First-principles data

MACE-MPA-0 (machine-learned potential) predicts that tetragonal Ga2S2Te [I41md, No. 109] has a volume per atom of 27 Å3/atom.

Experimentally, CuMgAs (P4/nmm) has a volume of 16.31 Å³/atom (diffraction). hybrid DFT (HSE06) gives CuMgAs [P63mc] a volume per atom of 20 Å3/atom.

PET-OMAD-S (machine-learned potential) gives hexagonal SrCuP [P-6m2, No. 187] a volume per atom of 20 Å3/atom.

MACE-MPA-0 (machine-learned potential) gives rhombohedral Sc3InS6 [R3, No. 146] a volume per atom of 22 Å3/atom.

LAK gives tetragonal SrTiPt2Ga [I-4m2, No. 119] (-1.5% biaxial strain in the (001) plane) a volume per atom of 21 Å3/atom.

DFT (r2SCAN) predicts that spinel Sc2MgSe4 [Fd-3m, No. 227] has a volume per atom of 25 Å3/atom.

DFT (PBEsol) predicts that tetragonal MoCo [P4/mmm, No. 123] has a volume per atom of 13 Å3/atom.

DFT (PBEsol) predicts that Cs2SrMnI2Br4 [I4/mmm] has a volume per atom of 38 Å3/atom.

DFT (LDA) gives trigonal LaYCu2O4 [P-3m1, No. 164] a volume per atom of 16 Å3/atom.

DFT (PBEsol) gives Cd2OTe [Pnma] a volume per atom of 22 Å3/atom.

DFT (r2SCAN) predicts that TaSiGe [P3212] has a volume per atom of 15 Å3/atom.

r²SCAN+D3(BJ)-ATM gives tetragonal RbP3 [I4/mcm, No. 140] a volume per atom of 33 Å3/atom.

DFT (PBEsol) predicts that cubic NaAuSe [F-43m, No. 216] has a volume per atom of 22 Å3/atom.

As measured, unstrained Sc2Si2O7 (C2/m) has a volume of 11.47 Å³/atom (diffraction). r²SCAN+D3(BJ)-ATM predicts that thortveitite (Sc2Si2O7) [C2/m] (+1.5% biaxial strain in the (100) plane) has a volume per atom of 12 Å3/atom.

DFT (LDA) gives hexagonal SrPdO3 [P6322, No. 182] a volume per atom of 15 Å3/atom.

optB88-vdW gives orthorhombic tungsten semicarbide [Pnnm, No. 58] a volume per atom of 13 Å3/atom.

DFT (r2SCAN) predicts that HfNbVN3 [P312] has a volume per atom of 11 Å3/atom.

DFT (r2SCAN) gives trigonal K6O2S [P-31m, No. 162] (at 1.5 GPa) a volume per atom of 28 Å3/atom.

PET-MAD-S 1.6 (machine-learned potential) predicts that tetragonal MgScIrPt [P4mm, No. 99] has a volume per atom of 16 Å3/atom.

When unstrained GaN (P63mc) is measured, the volume is 11.52 Å³/atom (diffraction). BEEF-vdW predicts that wurtzite GaN [P63mc] (+1% biaxial strain in the (11-20) plane) has a volume per atom of 12 Å3/atom.

DFT (r2SCAN) gives Ti4Ga3 [P6/mmm] a volume per atom of 16 Å3/atom.

DFT (PBEsol) predicts that rhombohedral In3Ga4As7 [R3m, No. 160] has a volume per atom of 25 Å3/atom.

rev-vdW-DF2 predicts that hexagonal HfTe [P-6m2, No. 187] has a volume per atom of 24 Å3/atom.

PET-OMAD-S (machine-learned potential) gives CdMgSSe [P-4m2] a volume per atom of 25 Å3/atom.

r²SCAN+rVV10 predicts that RbAu2PTe4 [I222] has a volume per atom of 34 Å3/atom.

GFN1-xTB (tight binding) predicts that Ga5P3As2 [C2] has a volume per atom of 23 Å3/atom.

rVV10 predicts that orthorhombic thiophosphoryl trifluoride [Pmn21, No. 31] (at 0.5 GPa) (remark: doubtful: two programs disagree under rVV10) has a volume per atom of 17 Å3/atom.

OFR2 predicts that orthorhombic ordered Ta0.2Nb0.8N [Amm2, No. 38] has a volume per atom of 11 Å3/atom.

AM05 predicts that LaPdAu2 [R3m] has a volume per atom of 21 Å3/atom.

DFT (PBEsol) predicts that monoclinic Zn3SSeTe [Cm, No. 8] has a volume per atom of 23 Å3/atom.

DFT (PBEsol) predicts that triclinic Sr4MgZnAl2In4 [P1, No. 1] has a volume per atom of 27 Å3/atom.

Experiment gives MgSiP2 (I-42d) a volume of 20.65 Å³/atom (diffraction). hybrid DFT (HSE06) predicts that MgSiP2 [Pna21] has a volume per atom of 21 Å3/atom.